Q: What does WC give for tetragonal CaCl₂H₂Na₂ in P4/mmm?
A: The reciprocal of the direction-averaged inverse hole effective mass is 1.062 mₑ.

Q: What does DFT-HSE06 give for an ultrathin sheet of S₂Ti?
A: The calculated band gap is 0.55 eV.

Task: estimate the DFT-r2SCAN result for orthorhombic Al₈CuMo₂Ru in Pmm2 (biaxially strained by -2% in the (001) plane).
Answer: a-axis length 2.726 Å, b-axis length 4.288 Å, cell length c 17.59 Å, mass density 4.623 g/cm3, average distance from each atom to its closest neighbor 2.540 Å and d_min(Ru–first shell) 2.491 Å

Task: estimate the PBE0 result for zinc-blende AlP in F-43m.
Answer: calculated Eg (direct) 5.088 eV
Experiment gives it a smallest direct gap of 3.6 eV (298 K).

Task: estimate the PET-MAD-S 1.6 (machine-learned potential) result for trigonal ordered Mg₀.₅Zn₀.₅O in P3m1.
Answer: energy relative to the Pc phase 0.35 meV atom⁻¹

Task: estimate the DFT-PBEsol result for cubic F₆K₂RuTl in Fm-3m.
Answer: magnetization M 0.10 μ_B/atom

Task: estimate the DFT (LDA) result for rhombohedral InO₃Sc in R3c.
Answer: CBM effective mass 0.40 mₑ

Q: What does PBE+U give for 2H delafossite AgCoO₂ (biaxially strained by +2.25% in the (0001) plane)?
A: The cell volume per atom is 11.6 Å³ per atom.

Task: estimate the DFT-r2SCAN result for a sheet of TiSSe (on the lattice of ZrSSe) (remark: doubtful).
Answer: electron affinity χ 5.39 eV

Q: What does DFT-PBEsol give for Pb2ZrSnO6 in Amm2 (at 9 GPa)?
A: The calculated Eg (direct) is 2.741 eV.

Task: estimate the MACE-MPA-0 (machine-learned potential) result for tetragonal AuBr in I4₁/amd (external pressure of 6 GPa).
Answer: cell volume per atom 24.9 Å³ per atom
In experiments on AuBr (I41/amd) at ambient pressure, the volume is 27.85 Å³/atom (diffraction).

Task: estimate the PET-OMAD-S (machine-learned potential) result for orthorhombic CN₂Ta₃ in Amm2.
Answer: cell volume per atom 11.5 Å³ per atom

Task: estimate the DFT-r2SCAN result for monoclinic CoGePt₃Si₃ in Pm (remark: doubtful: it includes the strain energy of another functional's geometry).
Answer: E_form -0.58 eV per atom

Task: estimate the DFT-PBEsol result for rhombohedral AgBr₂Cu in R3m ([0001] axis strained uniaxially by -1%).
Answer: strain energy 0.275 meV atom⁻¹ and axial stress under uniaxial loading (tensile positive) -0.354 GPa

Task: estimate the MACE-MPA-0+D3(BJ) (machine-learned potential) result for monoclinic ordered Mg₀.₂Zn₀.₈O in C2/m (biaxially strained by -0.5% in the (001) plane).
Answer: cell volume per atom 9.8 Å³ per atom

Task: estimate the DFT (LDA) result for PbPd3Se4 in Pmmm.
Answer: E_form -0.18 eV per atom

Q: What does PBE+U give for MgMn5O8 in C2?
A: The E_form is -2.20 eV per atom.

Task: estimate the DFT-PBEsol result for orthorhombic Hf₃NbO₈ in Amm2 ([010] axis strained uniaxially by -3%) (remark: doubtful: the average over energy may be far from the value at the Fermi level itself, and can even change the other way).
Answer: density of electronic states g(E) within roughly 0.4 eV on either side of the Fermi level 0.308 states/eV per atom

Task: estimate the PBE+D3(BJ) result for orthorhombic ordered In₀.₂₅Al₀.₇₅BN₂ in Pmm2.
Answer: cell volume per atom 11.1 Å³ per atom

Q: What does PBE0+D3(BJ)-ATM give for tetragonal O₈Sc₂TaV in I-4 (biaxially strained by +3% in the (001) plane)?
A: The calculated band gap is 4.75 eV.

Task: estimate the GFN1-xTB (tight binding) result for monoclinic GeN₄Si₂ in P2₁/m (biaxially strained by -1.6% in the (001) plane).
Answer: CBM effective mass 0.92 mₑ

Task: estimate the DFT (LDA) result for rhombohedral Cd₄MnS₅ in R3m (biaxially strained by -1% in the (0001) plane).
Answer: maximum site-projected spin moment 3.974 μ_B, strain energy 1.643 meV atom⁻¹ and half-trace of the in-plane stress tensor (compression negative) -1.071 GPa

Q: What does DFT-PBEsol give for rhombohedral Ge₅Si₉ in R3m (biaxially strained by -0.5% in the (10-10) plane)?
A: The strain energy is 0.662 meV atom⁻¹ and the half-trace of the in-plane stress tensor (compression negative) is -0.985 GPa.

Task: estimate the PET-MAD-S 1.6 (machine-learned potential) result for CsHgBr3 in Pm-3m (-2% uniaxial strain along [111]).
Answer: strain energy 1.329 meV atom⁻¹ and axial stress under uniaxial loading (tensile positive) -0.603 GPa